Simulation summary

crystal; space group; case; observed; functional; remark; V/N [Å3/atom]
HfVSb; I4/mmm; -; -; DFT-r2SCAN; -; 19.2
Ge3PbC4; Pm; -; -; DFT-PBEsol; -; 14.6
Fe6BSi2; P-62m; -; -; HSEsol; -; 10.6
C15 HfW2; Fd-3m; -; volume = 18.16 Å³/atom (diffraction); PET-OMat-S (machine-learned potential); -; 18.4
Ga3B3As4Bi2; P3m1; +1.5% uniaxial strain along [11-20]; -; DFT-r2SCAN; -; 20.8
CsIF; I4/mmm; -; -; PET-MAD-S 1.6 (machine-learned potential); -; 34.4
Be3ZnTe3S; R3m; Cm order with 50% unlike pairs; -; DFT-PBEsol; -; 21.3
Mg4MnSTe4; I-4; -; -; DFT-PBEsol; -; 30.2
SrNbNO2; Ima2; -; -; DFT-PBEsol; -; 13.2
Al6NP4As; P3m1; at 6 GPa; -; GFN1-xTB (tight binding); -; 18.6
Zr3V2C3N2; I4/mmm; -; -; DFT-PBEsol; -; 11.0
WMo; Cmm2; +1% biaxial strain in the (001) plane; -; DFT-PBEsol; -; 15.7
Ba2MnNbO6; Fm-3m; -; -; DFT-PBEsol; not the ground state; 13.0
La2Cu3AlSn4; P-4m2; -; -; DFT-r2SCAN; -; 22.1
La3Zn4Si2; P-62m; -; -; PET-OMAD-S (machine-learned potential); -; 20.8
Cd3Zn3S4Se2; C2/m; -; -; DFT-PBEsol; -; 18.9
post-perovskite gallium oxide; -; -; Ga2O3 (C2/m): volume = 10.44 Å³/atom (273 K, diffraction); SevenNet-0 (machine-learned potential); -; 9.6
Pt3PdGe4; Pm; -; -; PET-OMat-S (machine-learned potential); -; 16.8
Al4B3N3As4; R3m; -; -; DFT-r2SCAN; -; 13.5
Hf5Fe; C2/m; -; -; DFT-PBEsol; -; 19.3
Ta3Ru2; R-3m; -; -; DFT-r2SCAN; -; 16.8
Zr4NbN4; I4/m; -; -; DFT-PBEsol; -; 12.7
tantalum arsenide; Fm-3m; -; -; DFT-HSE06; -; 17.7
KZnInCl6; P312; -; -; DFT-r2SCAN; -; 27.7
Ti3Ru4Ni2Al3; P3m1; -; -; DFT-PBEsol; -; 13.2
CaCoGe; P4/nmm; at 6 GPa; -; PET-OMAD-S (machine-learned potential); -; 16.9
FeSi-type ruthenium monosilicide; -; -; -; DFT-r2SCAN; -; 13.0
Co3Al2; P4/mmm; -; -; DFT-r2SCAN; -; 11.3
Pb7SiC4; P3m1; -; -; SCAN+rVV10; -; 23.7
InGaAlTe3; Cm; -; -; PET-OMat-S+D3(BJ) (machine-learned potential); -; 31.6
BaSiO3; P212121; -1.2% biaxial strain in the (001) plane; -; DFT-r2SCAN; -; 15.9
GdRhGa; P-62m; -; -; DFT-PBEsol; -; 18.7